Within r2SCAN meta-GGA, RuIrO₄ [Pmn2₁] is found to have a density of states within about 0.4 eV of the Fermi energy of 0.478 states/eV per atom.

Within DFT (PBEsol), Nb₇Ni [R-3m] (+1% axial strain in the [11-20] direction) is found to have a density of states within about 0.4 eV of the Fermi energy of 0.969 states/eV per atom, an E(ε) − E(0) of 0.784 meV/atom and a uniaxial stress (tension positive) of 1.406 GPa.

Ge3Si6C5 [R3m] (at 3 GPa) was studied in GFN1-xTB (tight binding) (remark: doubtful: it relaxed to a cell whose proportions differ from the given one's by over 8%), where its density of states within about 0.4 eV of the Fermi energy equals 0.296 states/eV per atom.

AZTS (Ag₂ZnSnS₄) [P2] was studied in DFT (PBEsol), where its density of states within about 0.4 eV of the Fermi energy equals 0.298 states/eV per atom and its energy relative to the ordered P-42c structure equals 102.5 meV/atom.

Within HSE06+D3(BJ), TaWS₃Se [P3m1] is found to have a density of states within about 0.4 eV of the Fermi energy of 0.280 states/eV per atom.

Within DFT-LDA, V₁₁Mo [Immm] (-0.75% axial strain in the [010] direction) is found to have a density of states within about 0.4 eV of the Fermi energy of 1.530 states/eV per atom.

Co2CuPtNi2Si6 [Pm] was studied in DFT-LDA, where its density of states within about 0.4 eV of the Fermi energy equals 0.459 states/eV per atom.

Mo₂As₂P [Amm2] was studied in r2SCAN meta-GGA, where its density of states within about 0.4 eV of the Fermi energy equals 0.256 states/eV per atom and its energy per atom referenced to the Imm2-ordered phase with 30% unlike pairs equals -67.80 meV/atom.

Within r2SCAN meta-GGA, WCr₁₀ [C2/m] (+1% biaxial (010) strain at constant perpendicular cell length) is found to have a density of states within about 0.4 eV of the Fermi energy of 0.673 states/eV per atom, an E(ε) − E(0) of 5.003 meV/atom and a mean biaxial stress (tension positive) of 6.562 GPa.

Mn₂Ni₅Si [Pbam] was studied in vdW-DF2, where its density of states within about 0.4 eV of the Fermi energy equals 0.678 states/eV per atom, its spin polarisation of the electronic states near the Fermi level equals -20.42 % and its maximum spin magnetic moment on a single atom equals 3.305 Bohr magnetons.

Within r2SCAN meta-GGA, WTiSn2Se8 [C2/m] (+1% biaxial strain in the (001) plane, other dimensions held) (remark: doubtful: the average over energy may be far from the value at the Fermi level itself, and can even change the other way) is found to have a density of states within about 0.4 eV of the Fermi energy of 0.461 states/eV per atom.

CrSe [I-4m2] was studied in r2SCAN meta-GGA, where its density of states within about 0.4 eV of the Fermi energy equals 0.303 states/eV per atom, its maximum spin magnetic moment on a single atom equals 3.633 Bohr magnetons and its orbital moment of the most magnetic element equals -0.008 Bohr magnetons. In the lab, CrSe (P63/mmc) shows an ordered moment of 2.9 μB (powder, for Cr, in the basal plane, neutron diffraction).

Within HSE03, PuAl3 [Pm-3m] (remark: doubtful: the cells may be in different spin or electronic states, so their differences needn't come from the stated change) is found to have a density of states within about 0.4 eV of the Fermi energy of 0.585 states/eV per atom.

Within MS-PBEl, Cd3Zn3SeTe5 [P2/m] is found to have a density of states within about 0.4 eV of the Fermi energy of 0.338 states/eV per atom.

Within OFR2, TiSn2NbSe8 [P3m1] (-1% biaxial strain in the (0001) plane) is found to have a density of states within about 0.4 eV of the Fermi energy of 0.294 states/eV per atom.

hematophanite (Pb₄Fe₃O₈Cl) (12 GPa) was studied in WC (remark: doubtful: the average over energy may be far from the value at the Fermi level itself, and can even change the other way), where its density of states within about 0.4 eV of the Fermi energy equals 0.376 states/eV per atom.

Within DFT (PBEsol), pyrite-type palladium difluoride is found to have a density of states within about 0.4 eV of the Fermi energy of 0.720 states/eV per atom.

Pt₃TaTeSe₇ [Pm] was studied in optB88-vdW, where its density of states within about 0.4 eV of the Fermi energy equals 0.398 states/eV per atom.

Mo₂Re₂S₇Se [P3m1] was studied in HSE12s+SOC, where its density of states within about 0.4 eV of the Fermi energy equals 0.308 states/eV per atom.

CeNiAlGa3 [Cmcm] was studied in HSE06 hybrid DFT, where its density of states within about 0.4 eV of the Fermi energy equals 0.602 states/eV per atom.

Within DFT (PBEsol), VCo₃ [P6₃/mmc] (biaxially strained by +1.5% in the (0001) plane) is found to have a density of states within about 0.4 eV of the Fermi energy of 1.057 states/eV per atom, an E(ε) − E(0) of 8.710 meV/atom and a mean biaxial stress (tension positive) of 8.558 GPa.

Within TASK, Ag₂HgSnTe₄ [Amm2] is found to have a density of states within about 0.4 eV of the Fermi energy of 0.252 states/eV per atom.

EuHg [R-3m] was studied in HSE06 hybrid DFT, where its density of states within about 0.4 eV of the Fermi energy equals 0.645 states/eV per atom, its spin polarisation of the electronic states near the Fermi level equals 17.76 % and its maximum spin magnetic moment on a single atom equals 7.093 Bohr magnetons.

ZrPt2In [P4/mmm] was studied in r2SCAN meta-GGA, where its density of states within about 0.4 eV of the Fermi energy equals 0.639 states/eV per atom and its energy relative to the ordered Fm-3m structure equals 153.5 meV/atom.

MnGa₂PO₈ [Cmmm] was studied in PBEsol+SOC, where its density of states within about 0.4 eV of the Fermi energy equals 0.331 states/eV per atom, its maximum spin magnetic moment on a single atom equals 2.366 Bohr magnetons and its maximum absolute site-resolved orbital moment m_orb equals 0.017 Bohr magnetons.

Sr2Y4Au4ZnAgIn6 [Imm2] (on the lattice of Ca2Y4Au4ZnAgIn6) was studied in r2SCAN meta-GGA, where its density of states within about 0.4 eV of the Fermi energy equals 0.349 states/eV per atom.

Within rMS-RPBEl, Fe3AlGe2 [P6/mmm] (no spin) is found to have a density of states within about 0.4 eV of the Fermi energy of 1.527 states/eV per atom.

Within rev-vdW-DF2, HfZrTi₂Te₈ [P2/m] ([100] axis strained by -2.25%, remaining dimensions unchanged) is found to have a density of states within about 0.4 eV of the Fermi energy of 0.440 states/eV per atom, an E(ε) − E(0) of 4.043 meV/atom and a uniaxial stress (tension positive) of -2.030 GPa.

Ti₂TaMoCo₁₂ [Fmm2] (2.5 GPa) was studied in r2SCAN meta-GGA (remark: doubtful), where its density of states within about 0.4 eV of the Fermi energy equals 0.963 states/eV per atom, its spin polarisation of the electronic states near the Fermi level equals -50.21 % and its maximum spin magnetic moment on a single atom equals 1.362 Bohr magnetons.

Y₅Ge₃ [P6₃/mcm] (3 GPa) was studied in DFT (PBEsol), where its density of states within about 0.4 eV of the Fermi energy equals 0.634 states/eV per atom.

Within HISS, Sc6GeTe3Se2 [C2/m] (on the lattice of Y6GeTe3Se2) is found to have a density of states within about 0.4 eV of the Fermi energy of 0.446 states/eV per atom.

Ruddlesden–Popper SRO327 [I4/mmm] (biaxially strained by +1% in the (110) plane) was studied in DFT (PBEsol), where its density of states within about 0.4 eV of the Fermi energy equals 0.532 states/eV per atom, its spin polarisation of the electronic states near the Fermi level equals -4.89 % and its maximum spin magnetic moment on a single atom equals 0.816 Bohr magnetons.